First-principles data

HSE gives 2H-Si (pressure: 4 GPa) a calculated E_gap of 0.90 eV. Experiment gives Si (4-layer polytype, P63/mmc) at ambient pressure a band gap of 1.2 eV (optical transmission).

PET-OMAD-S (machine-learned potential) predicts that tetragonal InB3P4 (I-42m, No. 121) has a single-crystal elastic constant C44 of 103.2 GPa, a polycrystalline Poisson's ratio ν (Hill average) of 0.233, a calculated Vickers hardness (empirical relation) of 12.66 GPa, a longitudinal wave velocity of the polycrystalline aggregate of 7.823 km/s, an isotropic aggregate V_S of 4.617 km/s and an elastic Debye temperature θ_D of 627.4 K.

r²SCAN predicts that tetragonal YPd2Si2 (I4/mmm, No. 139) has a bulk resistivity × MFP, c direction of 7.588 10⁻¹⁶ Ω m².

PET-OMat-S (machine-learned potential) gives cubic AlAs (-2.4% (110) biaxial strain) a volume per atom of 22.8 Å³ per atom. In the lab, unstrained AlAs (F-43m) shows a volume of 22.67 Å³/atom (diffraction).